{"compound": "YScInN3", "space_group": "P3m1", "system": "+3.6% shear strain between [11-20] and [0001]", "method": "GGA-PBE", "calculated direct gap E_g,dir [eV]": 2.031}
{"compound": "LuGaPAs", "space_group": "Pmm2, No. 25", "system": "(010) in-plane biaxial strain of +0.8%", "method": "GGA-PBE", "calculated direct gap E_g,dir [eV]": 0.733}
{"compound": "löllingite (FeAs2)", "method": "r²SCAN", "calculated direct gap E_g,dir [eV]": 0.655}
{"compound": "InAl3N4", "space_group": "Cm, No. 8", "method": "AM05", "calculated direct gap E_g,dir [eV]": 2.266}
{"compound": "Ba3In2O6", "space_group": "I4/mmm, No. 139", "system": "+2.4% axial strain in the [001] direction", "method": "HSE", "calculated direct gap E_g,dir [eV]": 2.966}
{"compound": "LuScSi2O7", "space_group": "C2, No. 5", "system": "(010) in-plane biaxial strain of -1.6%", "method": "B3LYP", "calculated direct gap E_g,dir [eV]": 7.050}
{"compound": "Janus SnSSe", "space_group": "P3m1", "system": "-0.5% biaxial strain in the (0001) plane", "method": "PBE+D3", "calculated direct gap E_g,dir [eV]": 1.239}
{"compound": "Ba2Mn2OSe2F2", "space_group": "I4/mmm", "system": "spins alternating (101) planes", "method": "HSEsol", "calculated direct gap E_g,dir [eV]": 2.949, "maximum atom-resolved spin moment [Bohr magnetons]": 4.454}
{"compound": "beta′-MoO3", "space_group": "P2_1/c, No. 14", "method": "HSE06@PBE", "calculated direct gap E_g,dir [eV]": 3.192, "experiment": "MoO3 (orthorhombic alpha-MoO3, Pnma): smallest direct gap = 3.2 eV (nanostructure, diffuse reflectance spectroscopy)"}
{"compound": "SrHfO3", "space_group": "P4/mbm, No. 127", "system": "-4.5% biaxial strain in (110), no Poisson relaxation", "method": "GGA-PBE", "calculated direct gap E_g,dir [eV]": 3.687, "experiment": "SrHfO3 (Pnma): band gap = 6.1 eV (film, spectroscopic ellipsometry)"}
{"compound": "Al2PAs", "space_group": "R3m, No. 160", "system": "(11-20) in-plane biaxial strain of -2.4%", "method": "PBE0@PBE", "calculated direct gap E_g,dir [eV]": 3.423}
{"compound": "YbMg2Sb2", "space_group": "P-3m1", "method": "r²SCAN", "remark": "4f levels left out", "calculated direct gap E_g,dir [eV]": 1.972}
{"compound": "TiO2", "space_group": "Fd-3m", "system": "+0.75% biaxial strain in the (001) plane", "method": "HSE", "calculated direct gap E_g,dir [eV]": 4.994, "experiment": "unstrained TiO2 (anatase, I41/amd): smallest direct gap = 3.5 eV"}
{"compound": "8H-ZnS", "space_group": "P6_3mc, No. 186", "system": "(0001) in-plane biaxial strain of -0.8%", "method": "r²SCAN", "calculated direct gap E_g,dir [eV]": 2.756, "experiment": "unstrained ZnS (8H, P63mc): band gap = 3.83 eV"}
{"compound": "Sc3Ga2N5", "space_group": "C2/m", "method": "HSE", "calculated direct gap E_g,dir [eV]": 2.709}
{"compound": "MgZnO2", "space_group": "R3m, No. 160", "method": "HSE06@PBE", "calculated direct gap E_g,dir [eV]": 3.454, "experiment": "MgZnO2 (alloy, P63mc): band gap = 4.5 eV (film)"}
{"compound": "PbSrSn2O6", "space_group": "Pmm2, No. 25", "method": "GGA-PBE", "calculated direct gap E_g,dir [eV]": 1.753}
{"compound": "Cd5ZnS5Se", "space_group": "P2, No. 3", "system": "+3% axial strain in the [001] direction", "method": "HSE06@PBE", "calculated direct gap E_g,dir [eV]": 1.886}
{"compound": "MnAl2O4 spinel", "space_group": "Fd-3m, No. 227", "method": "GGA-PBE", "calculated direct gap E_g,dir [eV]": 2.405}
{"compound": "CdZnV2O7", "space_group": "C2, No. 5", "method": "HSE03", "calculated direct gap E_g,dir [eV]": 3.594}
{"compound": "BaSrTi2O6", "space_group": "Pm, No. 6", "system": "at p = 4 GPa", "method": "GW (G0W0 from PBE)", "calculated direct gap E_g,dir [eV]": 3.952, "experiment": "BaSrTi2O6 (alloy, Pm-3m): smallest direct gap = 3.96 eV (film, optical transmittance)"}
{"compound": "monoclinic HfO2", "space_group": "P2_1/c, No. 14", "system": "(100) in-plane biaxial strain of -1.5%", "method": "r²SCAN", "calculated direct gap E_g,dir [eV]": 4.232, "experiment": "unstrained HfO2 (monoclinic, P21/c): smallest direct gap = 5.61 eV (powder, 300 K, diffuse reflectance)"}
{"compound": "ScAlN2", "space_group": "P3m1, No. 156", "system": "at p = 10 GPa", "method": "GW (G0W0 from PBEsol)", "calculated direct gap E_g,dir [eV]": 3.179}
{"compound": "GaN", "space_group": "P63/mmc", "system": "at 1.5 GPa", "method": "HSE06@PBE", "calculated direct gap E_g,dir [eV]": 2.726, "experiment": "GaN (2H, P63mc) at ambient pressure: band gap = 3.4 eV"}
{"compound": "AgSrAs", "space_group": "P4_2/mmc, No. 131", "method": "GGA-PBE", "calculated direct gap E_g,dir [eV]": 0.723}
{"compound": "LaYNb2O8", "space_group": "P2", "system": "+1.5% biaxial strain in the (100) plane", "method": "GGA-PBEsol", "calculated direct gap E_g,dir [eV]": 3.545}
{"compound": "Zn2InAl3O8", "space_group": "R-3m, No. 166", "method": "mBJ", "calculated direct gap E_g,dir [eV]": 4.828}
{"compound": "InAlN2", "space_group": "P-6m2, No. 187", "method": "PBE+rVV10L", "calculated direct gap E_g,dir [eV]": 1.294, "experiment": "Al0.5In0.5N (alloy, wurtzite, P63mc): optical gap = 2.56 eV (film, sputtered on sapphire, degenerate n-type 10^20-10^21 cm-3, Burstein-Moss shifted)"}
{"compound": "CuAu-ordered InGaP2", "system": "+3% biaxial strain in (001), no Poisson relaxation", "method": "HSE06@PBE", "calculated direct gap E_g,dir [eV]": 1.095, "experiment": "unstrained InGaP2 (alloy, F-43m): band gap = 1.9 eV (295 K)"}
{"compound": "Mg4S2SeTe", "space_group": "P3m1", "system": "-1.5% biaxial strain in the (0001) plane", "method": "HSE06@PBE", "calculated direct gap E_g,dir [eV]": 1.952}
{"compound": "MgSn3O4", "space_group": "Pmm2, No. 25", "method": "PBE+D3(BJ)", "calculated direct gap E_g,dir [eV]": 1.815}
{"compound": "ScBAlN3", "space_group": "P3m1, No. 156", "method": "GGA-PBE", "calculated direct gap E_g,dir [eV]": 1.374}